Crystal  Space group  System  Functional  Remark  Result  measured
HgS$_{2}$Zn  P3m1, #156  +2% strain applied along the [11$\bar{2}$0] axis  GGA-PBE  -  lattice constant a 4.018 Å; lattice constant c 20.00 Å; density 5.800 g/cm³; mean distance to the nearest neighbour 2.445 Å; shortest distance from S to its first shell of neighbours 2.351 Å; longest distance from S to its first shell of neighbours 2.568 Å  -
Al$_{3}$As$_{2}$InP$_{2}$  Pmm2, #25  -  mBJ  -  hole mass (harmonic mean over directions) 0.350 m_e  -
2H-copper indium oxide  P6$_{3}$/mmc, #194  -  GGA-PBEsol  without LO-TO splitting  top optical phonon 710 cm⁻¹  CuInO2 (3-layer polytype, R-3m): highest zone-centre phonon = 678 cm⁻¹ (powder, Raman)
Hf3Co3Ge2Si  P-6  on the lattice of Ti3Co3Ge2Si  GGA-PBEsol  -  density of states at the Fermi level 0.679 states/eV per atom  -
BaCuO$_{4}$Ti  I4mm, #107  -  GGA-PBEsol  -  calculated band gap 0.00 eV  -
BaHfO$_{6}$SrZr  P2/m, #10  under an applied pressure of 4 GPa  LDA  -  hole mass (harmonic mean over directions) 1.206 m_e  -
FeMnNi$_{3}$Pd$_{3}$  Pmmm, #47  -  GGA-PBEsol  -  net moment 1.22 μB per atom  -
C$_{5}$GeSi$_{4}$  P3m1, #156  -  HSE06@PBE  -  calculated band gap 2.48 eV  -
TaTi  Pm$\bar{3}$m, #221  -  GGA-PBE  doubtful: it includes the strain energy of another functional's geometry  energy relative to the P3m1 structure -34.01 meV/atom  -
Co$_{3}$Ge$_{4}$Ni$_{4}$  P3m1, #156  -  AM05  -  density of states within about 0.4 eV of the Fermi level 0.835 states/eV per atom  -
CsO$_{9}$W$_{3}$  P6/mmm, #191  under an applied pressure of 7.5 GPa  GGA-PBEsol  -  volume 13.5 Å³ per atom  -
wurtzite gallium mononitride  -  -  GGA-PBEsol  -  lowest optical phonon at the zone centre (negative if imaginary) 136.2 cm⁻¹; mean electronic relative permittivity 5.860  electronic permittivity = 5.35 (hexagonal, 298 K)